| Crystal | Space group | experimental value | Theory | Result |
|---|---|---|---|---|
| face-centered cubic cobalt metal | - | C12 = 160 GPa (298 K), C44 = 92 GPa (298 K); Co (cubic close-packed (fcc), nanocrystalline, Fm-3m): ordered moment = 1.8 μB (film, 21.6 nm, for Co, 300 K, SQUID magnetometry) | PBE | elastic stiffness c12 171.1 GPa; elastic stiffness c44 143.1 GPa; maximum site-projected spin moment 1.680 μB |
| elemental iron | Fm3̄m | - | PBEsol | elastic stiffness c12 222.8 GPa; elastic stiffness c44 261.6 GPa |
| nickel | - | C12 = 147.3 GPa (fcc), C44 = 124.7 GPa (single crystal, 293 K, adiabatic), ordered moment = 0.6 μB (fcc, for Ni, 0 K, neutron diffraction), Poisson's ratio = 0.31 (293 K), longitudinal speed of sound = 5.6 km/s (approximate), transverse speed of sound = 2990 m/s (polycrystal, unmagnetized) | PBE | elastic stiffness c12 155.1 GPa; elastic stiffness c44 129.0 GPa; maximum site-projected spin moment 0.642 μB; Poisson's ratio (Hill) 0.292; polycrystalline longitudinal sound velocity 5.999 km s⁻¹; aggregate shear-wave velocity V_S 3.249 km s⁻¹ |